* KNb5O13 (space group Pbcm): r2SCAN effective mass of electrons 2.40 m0
* WRhPdPt (space group P4mm): r2SCAN shortest W–Rh bond length 2.65 Å, shortest W–Pt bond length 2.74 Å, shortest Pd–Pd distance 2.76 Å
* CdIn4Sb4Se (space group R3m): r2SCAN+rVV10 B_0 46 GPa
* HfIr2Zn (space group Fm-3m): r2SCAN spectral reflectance R(λ) at 450 nm 36 %, spectral reflectance R(λ) at 550 nm 57 %, spectral reflectance R(λ) at 633 nm 64 %, spectral reflectance R(λ) at 650 nm 64 %
* Ca12As5N2 (space group C2/m): r2SCAN+rVV10 (ρλ)_max (worst transport axis) 189 ×10⁻¹⁶ Ω m², transport spin polarization P_t 39 %
* GeO2 (germanium dioxide) (space group I4/m): HSE06 calculated smallest direct gap 4.97 eV, calculated energy gap including spin-orbit interaction 4.98 eV; vs experiment: GeO2 (rutile, P42/mnm): band gap 4.68 eV (10 K, optical absorption), optical gap 5.35 eV (direct-allowed transition)
* BiRh2Te2 (space group P6_3/mmc): r2SCAN+rVV10 density of states at the Fermi energy 0.40 per eV per atom
* Ca4ScPd5 (space group P4/mmm): r2SCAN elastic stiffness C11 97.7 GPa, elastic stiffness C12 60.2 GPa, elastic stiffness C13 47.9 GPa, elastic stiffness C33 107 GPa, elastic stiffness C44 28.1 GPa, elastic stiffness C66 29.4 GPa
* MnFe5(PO4)6 (space group P1): r2SCAN+U ΔH_f -2.17 eV atom⁻¹
* BaAgSb (space group P6_3/mmc), 121Sb Mössbauer effect: r2SCAN+rVV10 antimony isomer shift referenced to InSb 1.40 mm/s, Sb quadrupole interaction eQV_zz 6.47 mm/s, principal EFG component V_zz at the Sb site -14.8 ×10²¹ V/m², asymmetry parameter η of the Sb EFG tensor 0.00
* Cs2CuP (space group Cmcm): r2SCAN+rVV10 shortest Cu–P bond length 2.22 Å, shortest Cs–Cu bond length 3.53 Å
* ScAg6Zn5 (space group Cmmm): r2SCAN real relative permittivity (n² − k²) at 633 nm -16, imaginary relative permittivity (2nk) at 633 nm 22
* AcInO2Se (space group P2_1/m): r2SCAN shifted to the HSE06 gap calculated absorption onset energy minus bandgap 0.30 eV, direct-transition absorption onset at α = 10 × 10⁴ cm⁻¹ 4.08 eV, direct absorption coefficient at 589 nm 0.00 per μm, theoretical maximum power conversion efficiency of a 0.5 μm thick solar cell from direct absorption 6.2 %
* AgZn2Al2 (space group R-3m): r2SCAN unscreened intraband plasma energy 7.70 eV, minimum Drude plasma frequency over polarization directions 7.53 eV, ħω of the lowest plasmon 12.85 eV, plasmonic quality factor −ε_1/ε_2 at 633 nm 1.6, fraction of incident sunlight absorbed by an opaque specimen 16 %, daylight transmittance of a 10 nm film 11 %
* CaRh2GeSi (space group P4/nmm): r2SCAN Si 3p electron count per atom (filled states) 2.9, centroid of the occupied Si 3p PDOS (E_F = 0) -3.88 eV
* MoHS (space group P2_1/m): r2SCAN+rVV10 V/N 14.4 Å³/atom
* dhcp aluminum (space group P6_3/mmc): r2SCAN unscreened intraband plasma energy 11.32 eV, minimum Drude plasma frequency over polarization directions 11.06 eV, ħω of the lowest plasmon 16.03 eV, plasmonic quality factor −ε_1/ε_2 at 633 nm 2.9, fraction of incident sunlight absorbed by an opaque specimen 8 %, daylight transmittance of a 10 nm film 8 %; vs experiment: Al (Fm-3m): plasma energy 14.9 eV
* CrSiO2 (space group P2/c): r2SCAN+U shortest Si–O bond length 1.91 Å, shortest Cr–O bond length 1.97 Å
* Na(O2)2 (space group P4/mbm): r2SCAN ΔH_f -0.54 eV atom⁻¹
* Na3FeB4O9 (space group P2_1/m): r2SCAN+U shifted to the HSE06 gap long-wavelength refractive index 1.61, electronic contribution to the dielectric constant 2.60, index of refraction n for 589 nm light 1.63, birefringence in the long-wavelength limit 0.050, birefringence Δn at 589 nm 0.053, ν_d 40
* CsLiPuS3 (space group P2_1/m): HSE06 calculated smallest direct gap 1.80 eV
* CsAgWS4 (space group P2_1/m): r2SCAN+rVV10 principal EFG component V_zz at the W site 8.39 ×10²¹ V/m², asymmetry parameter η of the W EFG tensor 0.05
* Ba(AsF6)F (space group P-1): r2SCAN electron density-of-states effective mass 1.0 m0, effective density of states in the conduction band at 300 K 2.5e+19 per cm³, gap to the next-higher conduction band 0.59 eV, hole effective mass m_p* 3.3 m0, density-of-states mass m_d* for holes 11 m0, VB effective density of states at 300 K 8.9e+20 per cm³
* SrZnOS (strontium zinc oxysulfide) (space group Pca2_1): HSE06 calculated band-gap energy 3.50 eV